Calculated properties

Experimentally, unstrained AgAlS2 (chalcopyrite, I-42d) has a band gap of 3.13 eV. GW (G0W0@PBEsol) predicts that chalcopyrite AgAlS2 (I-42d) (under +4.5% shear between [110] and [001]) has a calculated minimum vertical band gap of 2.992 eV.

WC predicts that CsTaBr6 (R-3) has a mean atomic volume of 34.1 Å^3/atom.

HSE03 predicts that TaPtS4 (P2/m) (at 0.5 GPa) has a near-Fermi-level density of states (DOS, window half-width ≈ 0.2 eV) of 0.465 states/eV per atom.

SOGGA gives HfN (P-62m) (ε_biax = -3% in the (0001) plane) (remark: doubtful: the average over energy may be far from the value at the Fermi level itself, and can even change the other way) a near-Fermi-level density of states (DOS, window half-width ≈ 0.2 eV) of 0.482 states/eV per atom.

Experimentally, unstrained NbNi3 (Pmmn) has a volume of 12.32 Å³/atom (diffraction). PET-OMAD-S (machine-learned potential) predicts that NbNi3 (Pmmn) (-3% [100] uniaxial strain) has a mean atomic volume of 11.8 Å^3/atom.

MACE-MPA-0 (machine-learned potential) gives Cu2CdSnSeTe3 (Cm) (remark: without LO-TO splitting) a top zone-centre optical mode of 186 cm⁻¹.

r2SCAN predicts that C6H12S2 (P-1) has a calculated bandgap of 2.47 eV.

rSCAN gives NaBaCoH6 (F-43m) (under +2.25% shear between [110] and [001]) a calculated bandgap of 2.43 eV.

PET-MAD-S 1.6 (machine-learned potential) gives PtPd3P (C2/m) a mean atomic volume of 15.2 Å^3/atom.

PBEsol predicts that Ti3Co2Cu2 (I4/mmm) (at 9 GPa) has an a-axis length of 2.935 Å, a lattice constant c of 19.87 Å, a mass density of 7.537 g/cm³, an average distance from each atom to its closest neighbor of 2.482 Å, a distance from cobalt to the closest atom in its first coordination shell of 2.458 Å and a longest center-to-vertex distance in the Co coordination polyhedron of 2.935 Å.

rev-vdW-DF2 gives VSn2TaTe7Se (Pm) (at 8 GPa) a mean atomic volume of 24.7 Å^3/atom.

MACE-MPA-0 (machine-learned potential) predicts that HgCd3Se2Te2 (R3m) has a mean atomic volume of 33.5 Å^3/atom.

r2SCAN predicts that In6AlAs6Sb (R3m) has a mean atomic volume of 28.6 Å^3/atom.

r2SCAN predicts that AmBi (R-3m) has a bulk elastic modulus of 42 GPa.

PBEsol+DMFT gives NiCo4Ge2 (R-3m) (ε_biax = +0.75% in the (0001) plane) a largest screened d-shell local moment in the paramagnetic phase of 0.323 Bohr magnetons, a max. instantaneous d moment of 1.429 Bohr magnetons and a quasi-particle mass in units of the bare band mass of 1.685.

When unstrained Cr3Si (Pm-3n) is measured, the volume is 11.81 Å³/atom (diffraction). r2SCAN-L predicts that Cr3Si (Pm-3n) (+2% biaxial strain in the (001) plane) has a mean atomic volume of 11.5 Å^3/atom.